Simulation summary

Q: What does rev-vdW-DF2 give for a freestanding sheet of ordered SnS0.5Se0.5 (#26) (1 ML)?
A: The conduction band minimum below the vacuum level is 3.40 eV.

Q: What does DFT (PBEsol) give for the (010) surface of HfSiO4 (Cmmm) (6.5 Å film)?
A: The ionisation energy is 7.35 eV.

Task: estimate the DFT-LDA result for B31 manganese phosphide(001) (11.7 Å thick layer) (remark: doubtful: it includes the strain energy of another functional's geometry).
Answer: surface energy per unit area 2.74 J/m^2

Q: What does HSE06@PBE give for a freestanding sheet of BiBr4Li (#12) (1 ML)?
A: The ionisation energy is 7.54 eV.

Task: estimate the HSE06 hybrid DFT result for As2Ga3Sb (#156).
Answer: computed largest Eg near the Fermi energy 0.239 eV and computed E_gap (HOMO-LUMO) 0.239 eV

Q: What does DFT (PBE) give for a (10-11)-oriented slab of Ga2La (~9 Å thick)?
A: The work function φ is 3.74 eV.

Q: What does DFT (PBEsol) give for Mg5Pb(10-10) (#189) (4.8 Å thick layer)?
A: The surface energy per unit area is 0.79 J/m^2.

Q: What does DFT-LDA give for CHf2N3V2(010) (#12) (6.1 Å thick layer) (remark: doubtful: it includes the strain energy of another functional's geometry)?
A: The surface energy per unit area is 3.13 J/m^2.

Task: estimate the PBE+D4 result for AuNaTe(11-20) (#194) (9.4 Å thick layer).
Answer: ionisation energy 5.10 eV

Task: estimate the DFT-LDA result for a (010)-oriented slab of NbO4Ti (approximately 10 Å in thickness, {110}-oriented in the parent tetragonal frame, sulfur in place of the outermost oxygen).
Answer: average nearest-neighbor distance 1.979 Å, out-of-plane distance between the outermost atoms 10.57 Å and nearest-neighbour distance from a substitution site to the rest of the slab 2.356 Å

Task: estimate the rev-vdW-DF2 result for GeSb2SeTe3 (R3m).
Answer: unit cell dimension a 4.224 Å, length of lattice vector c 40.42 Å, calculated density 6.203 g/cm³, average nearest-neighbor distance 2.936 Å and mean interlayer d-spacing 13.47 Å

Q: What does DFT (PBEsol) give for OSZn2(010) (#8) (5.2 Å thick layer)?
A: The conduction band minimum below the vacuum level is 4.01 eV.

Q: What does AM05 give for AuBiTe4 (#10) (remark: doubtful: it includes the strain energy of another functional's geometry)?
A: The formation energy per atom is -0.09 eV/atom.

Task: estimate the DFT-LDA result for MgO2Sn (#11) (remark: doubtful: it includes the strain energy of another functional's geometry).
Answer: formation energy per atom -2.07 eV/atom

Task: estimate the DFT (PBEsol) result for a neutral Hg-on-Zn antisite in ordered Hg0.5Zn0.5S (#156) (36-atom supercell, elemental reference states).
Answer: formation enthalpy 1.17 eV

Task: estimate the Stillinger-Weber (force field) result for ordered Zn0.375Hg0.125Cd0.5Te (#5).
Answer: B0 46 GPa

Q: What does DFT-LDA give for a sheet of SnGeSb4Se8 (C2/m) (2 layers) (remark: doubtful: it includes the strain energy of another functional's geometry)?
A: The cleavage energy Ecl is 0.22 J/m^2.

Task: estimate the r2SCAN+rVV10 result for CNbSiW (#25).
Answer: N(E) within ~0.4 eV of EF 0.413 states/eV per atom

Q: What does DFT (PBE) give for lautite (AsCuS) (#62)?
A: The unit cell dimension a is 11.43 Å, the unit cell dimension b is 3.830 Å, the length of lattice vector c is 5.471 Å, the calculated density is 4.729 g/cm³, the average nearest-neighbor distance is 2.299 Å and the minimum nearest-neighbour distance is 2.298 Å.
In the lab, it shows a = 11.356, b = 3.754, c = 5.453 Å (diffraction, on the paper's own axes). In the lab, AsCuS (lautite, Pna21) shows a density of 4.818 g/cm³ (calculated from X-ray cell).

Task: estimate the DFT (PBE) result for the neutral H interstitial in Al5Mo (#182) (supercell size: 36 atoms).
Answer: N(E) within ~0.4 eV of EF 0.210 states/eV per atom

Task: estimate the DFT (PBEsol) result for ordered Ta0.6Nb0.4C(010) (#71) (6.7 Å thick layer).
Answer: N(E) within ~0.2 eV of EF 0.325 states/eV per atom

Q: What does SCAN give for a freestanding sheet of ordered In0.5Ga0.5S (#160) (1 ML)?
A: The CBM effective mass is 0.23 mₑ.

Task: estimate the DFT (PBE) result for a freestanding sheet of boron nitride (#187) (3 layers thick).
Answer: ionisation energy 5.77 eV

Q: What does SevenNet-l3i5 (machine-learned potential) give for CFe3In (#221)?
A: The B0 is 257 GPa.

Task: estimate the DFT (PBE) result for a Zn substitutional on In in ordered In0.25Al0.75N (#156) (1 out of 4).
Answer: substitution energy E_sub 0.28 eV

Q: What does DFT-LDA give for a freestanding sheet of Bi3Se4 (#166) (1 ML)?
A: The work function φ is 4.71 eV.

Task: estimate the PET-OMAD-S (machine-learned potential) result for ordered InGaSb0.5As0.5Bi (#160).
Answer: isotropic shear modulus μ (Hill approximation) 17.89 GPa, E_VRH 47.04 GPa, second-order elastic constant C11 67.41 GPa, second-order elastic constant C12 30.04 GPa, second-order elastic constant C13 26.62 GPa and second-order elastic constant C33 79.05 GPa

Q: What does DFT (PBE) give for the (11-20) surface of Hf3ZrN4 (R-3m) (6.4 Å film)?
A: The average nearest-neighbor distance is 2.169 Å, the slab thickness between the outermost nuclei is 4.708 Å and the minimum nearest-neighbour distance is 2.142 Å.

Task: estimate the HSE06 hybrid DFT result for ordered In0.5AlGa0.5O3 (#146).
Answer: computed VBM–CBM gap 4.97 eV

Task: estimate the DFT (PBE) result for a Bi substitutional on Si (next to 4 Si) in ordered Sn0.25Si0.75 (#160) (with 8.33% bismuth).
Answer: computed E_gap (HOMO-LUMO) 0.000 eV

Q: What does DFT (PBEsol) give for a Sn substitutional on Al (site 3 of 3) in Al6TaTi (#65) (doped at 1 in 24, biaxially strained by +1.5% in the (001) plane (tetragonal {110}))?
A: The N(E) within ~0.4 eV of EF is 0.290 states/eV per atom.

Task: estimate the DFT-LDA result for RhRu (#5) (remark: doubtful: it includes the strain energy of another functional's geometry).
Answer: formation energy per atom 0.01 eV/atom